First-principles data

ordered InP₀.₆As₀.₄ (No. 160) by DFT-r2SCAN => calculated band gap 0.50 eV; vs experiment: InP0.6As0.4 (alloy, F-43m): band gap = 0.93 eV (film, 4 K, photoluminescence)